When Rb2Zn3Ga3As6 in R32, rhombohedral is calculated with DFT (PBEsol), the formation enthalpy is -0.32 eV atom⁻¹.
We ran r2SCAN meta-GGA on UO2Cl2 in I4/mmm and found that its formation enthalpy is -2.55 eV atom⁻¹. In experiments on UO2Cl2 (Pnma), the formation enthalpy is -1243.9 kJ/mol (298.15 K).
We ran HSE06 hybrid DFT on Na4O(N3)2 in Cmce, orthorhombic and found that its theoretical Eg^dir is 3.95 eV.
We ran r2SCAN meta-GGA on LiCr5S8 in F-43m, cubic and found that its cell volume per atom is 18.0 A^3/atom.
When Ba3AlSiH5 in R3m, rhombohedral is calculated with r2SCAN meta-GGA, the formation enthalpy is -0.57 eV atom⁻¹.
We ran rev-vdW-DF2 on CsNaO in R-3m, rhombohedral and found that its theoretical monolayer Eg,dir − Eg is 0.14 eV, its ionisation energy of a free-standing layer is 2.31 eV, its vacuum level difference across the freestanding monolayer is 0.00 eV, its theoretical bulk-to-monolayer band-gap widening is -0.62 eV and its net magnetic moment per unit area of a freestanding monolayer is 0 μB per nm².
When Ni(OH)3·H2O in Pc, monoclinic is calculated with r2SCAN+U+rVV10, the mass density is 3.29 g/cm³ and the E_hull (compound itself excluded from the hull) is 58 meV/atom.
When CuFeF6 in P312, trigonal is calculated with r2SCAN meta-GGA, the formation enthalpy is -2.14 eV atom⁻¹.
When Li3AuO2 in Ibam is calculated with r2SCAN meta-GGA, the magnetization M is 0.00 μ_B/atom.
When strontium bromide in P21/c, monoclinic is calculated with r2SCAN meta-GGA, the cell volume per atom is 34.4 A^3/atom. In the lab, SrBr2 (P4/n) shows a volume of 32.22 Å³/atom (diffraction).
We ran HSE06 hybrid DFT on LaCuS2 in P21/c, monoclinic and found that its theoretical Eg^dir is 2.19 eV.
We ran r2SCAN meta-GGA on indium(I) tetrafluoroborate in F-43m, cubic and found that its formation enthalpy is -2.70 eV atom⁻¹.
When BaPt2Ge2 in I4/mmm, tetragonal is calculated with r2SCAN meta-GGA, the mass density is 9.91 g/cm³, the cohesion energy is 5.00 eV atom⁻¹ and the Fermi-level density of states is 0.49 per eV per atom.
We ran r2SCAN+rVV10 on aluminum antimonide in F-43m, cubic and found that its magnetization M is 0.00 μ_B/atom.
When HoS2 in P21/c, monoclinic is calculated with DFT (PBE), the formation enthalpy is -1.72 eV atom⁻¹.
We ran r2SCAN+rVV10 on CsKS3 in Cmc21, orthorhombic and found that its magnetization M is 0.00 μ_B/atom.